{"formula": "Al6Cu2AgNi", "sg": "#8", "xc": "LDA", "N(E) within ~0.2 eV of EF [states/eV per atom]": 0.263}
{"formula": "Ga2Au8Mg", "sg": "#12", "case": "(110) slab, 7.7 Å thick film", "xc": "optB88-vdW", "WF [eV]": 5.2}
{"formula": "CaMg5Cu2", "sg": "Immm", "case": "(010) surface, 12.3 Å film", "xc": "LDA", "remark": "doubtful", "N(E) within ~0.2 eV of EF [states/eV per atom]": 0.575}
{"formula": "Cu2Mg2Ca3P4", "sg": "#164", "xc": "r2SCAN", "lattice constant a [Å]": 4.105, "lattice parameter c [Å]": 14.84}
{"formula": "WNbC2", "sg": "#44", "xc": "HSE06", "calculated energy band gap [eV]": 0.0}
{"formula": "Ga2InZn9Ca3", "sg": "#42", "xc": "optB88-vdW", "remark": "doubtful: it includes the strain energy of another functional's geometry", "mixing enthalpy with respect to I4mm CaZn3Ga and I4mm CaZn3In [meV atom⁻¹]": -1.803}
{"formula": "silicon monosulfide (SiS)", "sg": "#36", "case": "ultrathin sheet, 2 monolayers", "xc": "HSE06+D3", "cleavage energy [J/m^2]": 0.2}
{"formula": "Li2RbF3", "sg": "#139", "xc": "HSE06", "calculated largest energy gap near the Fermi level [eV]": 9.553, "calculated HOMO-LUMO energy gap ΔEHL [eV]": 9.553}
{"formula": "Zn7CdS6Se2", "sg": "#1", "xc": "HSE06", "calculated largest energy gap near the Fermi level [eV]": 2.752, "calculated HOMO-LUMO energy gap ΔEHL [eV]": 2.752}
{"formula": "BiMgRb", "sg": "#129", "case": "(100) slab, 12.4 Å thick film", "xc": "revTPSS", "remark": "doubtful: it includes the strain energy of another functional's geometry", "E_surf [J/m^2]": 0.4}
{"formula": "Ge2SbPTe6", "sg": "#6", "xc": "rev-vdW-DF2", "formation energy per atom [eV atom⁻¹]": 0.0}
{"formula": "Na2ScO6I", "sg": "R-3", "xc": "LDA", "hole conductivity effective mass (directional harmonic mean) [m0]": 3.554}
{"formula": "Mg2Zn4S3Se3", "sg": "Cm", "xc": "r2SCAN", "calculated largest energy gap near the Fermi level [eV]": 2.459, "calculated HOMO-LUMO energy gap ΔEHL [eV]": 2.459}
{"formula": "ZnCoHfSc", "sg": "#99", "xc": "PET-OMat-S (machine-learned potential)", "V/N [A^3/atom]": 17}
{"formula": "double perovskite RhZnLa2O6", "case": "(010) slab, 8.5 Å thick film", "xc": "HSE06", "highest spin moment of any atom [μ_B]": 0.595}
{"formula": "demicheleite-(Cl) (BiSCl)", "sg": "Pnma", "xc": "PET-OMat-S+D3(BJ) (machine-learned potential)", "formation energy per atom [eV atom⁻¹]": -0.9, "experiment": "formation enthalpy = -207.5 kJ/mol (powder, 298 K, decomposition pressure measurements)"}
{"formula": "ZrHf4S8Te2", "sg": "#156", "case": "neutral zirconium antisite on the hafnium site (site 4 of 4), 45-atom supercell, referenced to the pure elements", "xc": "rVV10", "ΔEf [eV]": -0.1}
{"formula": "Pb2HgS3", "sg": "C2/m", "case": "(100) surface, 12.0 Å film", "xc": "LAK", "electron affinity [eV]": 3.2}
{"formula": "Zn3RhCa3", "sg": "#2", "case": "substitutional zirconium on the calcium site (8-fold site), substituted fraction x = 1/12", "xc": "PBEsol", "N(E) within ~0.4 eV of EF [states/eV per atom]": 0.615}
{"formula": "Co3Ru", "sg": "#164", "case": "(10-10) slab, 4.4 Å thick film", "xc": "HSEsol", "remark": "doubtful: it includes the strain energy of another functional's geometry", "E_surf [J/m^2]": 2.3}
{"formula": "InZnPd4Sc2", "sg": "#166", "case": "substitutional tantalum on the scandium site, substituted fraction x = 1/8", "xc": "r2SCAN-L", "remark": "doubtful: it includes the strain energy of another functional's geometry", "substitution energy [eV]": 1.9}
{"formula": "Al3Ti10Sb3", "sg": "#189", "case": "neutral antimony antisite on the aluminum site, 32-atom supercell, referenced to the pure elements", "xc": "PET-OMAD-S (machine-learned potential)", "ΔEf [eV]": -0.8}
{"formula": "Hf2MnIr", "sg": "P4/mmm", "case": "(110) surface, 4.5 Å film", "xc": "r2SCAN", "WF [eV]": 4.1}
{"formula": "Sc5SbBi4", "sg": "#71", "case": "neutral scandium-site vacancy (site 2 of 3), 30-atom supercell", "xc": "OFR2", "N(E) within ~0.4 eV of EF [states/eV per atom]": 0.337}
{"formula": "InPt8", "sg": "#139", "xc": "LAK", "N(E) within ~0.4 eV of EF [states/eV per atom]": 0.900}
{"formula": "TiRhAs", "sg": "F-43m", "case": "(110) surface, 8.2 Å film", "xc": "r2SCAN", "calculated lowest direct band-gap energy E_dir [eV]": 0.208}
{"formula": "Sn2AlY", "sg": "#123", "case": "neutral aluminum antisite on the tin site, 32-atom supercell, referenced to the pure elements", "xc": "OFR2", "remark": "doubtful: it includes the strain energy of another functional's geometry", "ΔEf [eV]": 0.2}
{"formula": "W2SeTe3", "sg": "#6", "case": "ultrathin sheet, 4 monolayers", "xc": "r2SCAN+D3(BJ)", "remark": "doubtful", "WF [eV]": 4.4}
{"formula": "Ti5Se4", "sg": "#87", "case": "substitutional nitrogen on the selenium site, substituted fraction x = 1/12", "xc": "r2SCAN", "N(E) within ~0.4 eV of EF [states/eV per atom]": 0.723}
{"formula": "Pt4Co2Fe3", "sg": "#12", "xc": "GAM", "remark": "doubtful: it includes the strain energy of another functional's geometry", "formation energy per atom [eV atom⁻¹]": -0.2}
{"formula": "Na2ScCrO4", "sg": "P2/m", "case": "Sn substituting for Cr, 1 in 4", "xc": "r2SCAN", "M_tot per cell [μ_B]": 8, "highest spin moment of any atom [μ_B]": 2.606}
{"formula": "Zr3S2Se3Te", "case": "neutral zirconium-site vacancy (next to 1 S, 4 Se and 1 Te) in a sheet, 27-atom supercell, referenced to the pure elements", "xc": "SevenNet-l3i5 (machine-learned potential)", "ΔEf [eV]": 5.0}